First-principles data

Task: estimate the PBEsol result for rhombohedral LiMg2Mn3O8 (space group No. 160) ((0001)-plane biaxial strain: -3.6%).
Answer: V/N 9.3 Å3/atom

Q: What does rVV10 give for orthorhombic HfGeTi2O8 (space group No. 25) ((001)-plane biaxial strain: -2%)?
A: The V/N is 11.3 Å3/atom.

Task: estimate the MACE-MPA-0 (machine-learned potential) result for monoclinic Zr3Ti2N5 (space group No. 12) (+4.5% shear deformation between [001] and [010]).
Answer: E(ε) − E(0) 9.866 meV/atom and shear stress 6.289 GPa

Q: What does PET-OMat-S (machine-learned potential) give for rhombohedral LaGdH6 (space group No. 166)?
A: The lowest optical phonon frequency at Γ (imaginary shown as negative) is 51.80 1/cm.

Task: estimate the HSE06@PBE result for hexagonal W3MoSe8 (space group No. 187) ((0001)-plane biaxial strain: +1%).
Answer: computed min. direct gap 1.820 eV

Task: estimate the MACE-MPA-0 (machine-learned potential) result for L10 titanium monoaluminide (ε_[100] = +2%, uniaxial).
Answer: lowest optical phonon frequency at Γ (imaginary shown as negative) 230.2 1/cm

Task: estimate the PBEsol result for orthorhombic RuSiS4 (space group No. 65).
Answer: formation energy from the elements -0.35 eV per atom

Task: estimate the PBE result for ZrPtSi (space group Pnma) (+5.4% shear strain between [001] and [010]).
Answer: lowest optical phonon frequency at Γ (imaginary shown as negative) 69.02 1/cm

Task: estimate the PBE result for rhombohedral Cu2SnGeO6 (space group No. 146).
Answer: formation energy from the elements -1.07 eV per atom

Q: What does PBEsol give for monoclinic InGaAl2O6 (space group No. 8) ((010)-plane biaxial strain: -1%)?
A: The V/N is 10.8 Å3/atom.

Task: estimate the rVV10 result for tetragonal PbCdPF (space group No. 129) (remark: without LO-TO splitting).
Answer: highest phonon wavenumber at q = 0 (without LO–TO splitting) 278 1/cm

Task: estimate the MACE-MPA-0 (machine-learned potential) result for Ta4Mo2RuCo (space group R-3m) (-2% biaxial strain in the (0001) plane).
Answer: V/N 15.6 Å3/atom

Q: What does SevenNet-0 (machine-learned potential) give for KAuSeO6 (space group P312) (at 8 GPa)?
A: The V/N is 13.6 Å3/atom.

Task: estimate the MACE-MPA-0 (machine-learned potential) result for hexagonal Mg3BiPAs2 (space group No. 187).
Answer: lowest optical phonon frequency at Γ (imaginary shown as negative) 36.03 1/cm

Task: estimate the PBE result for cubic cadmium monosulfide (space group No. 216) (remark: doubtful).
Answer: average ε∞ 6.243 and mean long-wavelength refractive index 2.499
As measured, it has an electronic permittivity of 5.27 (zincblende) and a refractive index of 2.5 (hawleyite, at 589 nm).

Task: estimate the PBE result for rock-salt TaC (space group Fm-3m) (+2% uniaxial strain along [111], other dimensions held).
Answer: electronic density of states near the Fermi level (within about 0.2 eV) 0.329 states/eV per atom, Fermi-surface average of vF 9.224 10⁵ m/s, E(ε) − E(0) 6.684 meV/atom and uniaxial stress σ (positive in tension) 10.40 GPa

Q: What does SevenNet-l3i5 (machine-learned potential) give for VHf2TaO8 (space group P2/m) (remark: without LO-TO splitting)?
A: The highest phonon wavenumber at q = 0 (without LO–TO splitting) is 759 1/cm.

Task: estimate the PBEsol+U result for tetragonal magnesium hafnate (space group No. 99) (remark: doubtful).
Answer: hole eff. mass (directional harmonic avg.) 1.652 m0

Task: estimate the LDA result for Sr3Ga2O5Cl2 (space group I4/mmm) (on the lattice of Ca3Ga2O5Cl2).
Answer: CBM effective mass 0.53 m0

Q: What does HSEsol give for orthorhombic GeZr3O8 (space group No. 21)?
A: The computed min. direct gap is 5.199 eV.

Task: estimate the PBE+D3(BJ) result for a 2D sheet of indium(II) telluride.
Answer: computed min. direct gap 1.665 eV

Q: What does HSE06@PBE give for wurtzite boron nitride ((0001)-plane biaxial strain: +0.75%)?
A: The computed min. direct gap is 9.869 eV.
Experimentally, BN (hexagonal (h-BN), P63/mmc) has a smallest direct gap of 6.4 eV (film, 300 K, photocurrent spectroscopy).

Task: estimate the WC result for hexagonal gallium monophosphide (ε_[1-100] = +0.5%, uniaxial).
Answer: hole eff. mass (directional harmonic avg.) 0.267 m0
Measurements on unstrained GaP (sphalerite, F-43m) find a hole mass of 0.67 m_e.

Task: estimate the r2SCAN result for trigonal Ru2PtAg (space group No. 156) ((0001)-plane biaxial strain: +3%).
Answer: computed band gap 0.00 eV